formula, symmetry, functional, mean atomic volume [Å^3/atom], expt.
scheelite-type SrMoO4, I41/a, DFT (r2SCAN), 14.6, "volume 14.64 Å³/atom (298 K, diffraction)"
A15 Nb3Al, -, MS2, 17.2, -
tenorite (CuO), -, vdW-DF2, 12.0, volume 10.13 Å³/atom (diffraction)
ThCr2Si2-type BaPd2As2, I4/mmm, DFT (r2SCAN), 21.3, -
SrCrO4, P21/c, rev-vdW-DF2, 14.3, volume 14.26 Å³/atom (diffraction)
B2 YRh, Pm-3m, r2SCAN+D4, 19.7, volume 19.77 Å³/atom (diffraction)
SrB6, Pm-3m, B3LYP, 10.6, -
pyrite-type MnTe2, Pa-3, SCAN, 27.2, volume 27.89 Å³/atom (diffraction)
chiolite Na5Al3F14, -, DFT (PBEsol), 11.7, volume 11.63 Å³/atom (diffraction)
Tl2Hg3Te4, C2/c, DFT (r2SCAN), 34.0, "volume 31.42 Å³/atom (293 K, diffraction)"
CsCu2I3, Cmcm, r2SCAN-L, 35.6, volume 35.30 Å³/atom (diffraction)
tetragonal KBH4, -, revPBE, 13.8, volume 12.01 Å³/atom (diffraction)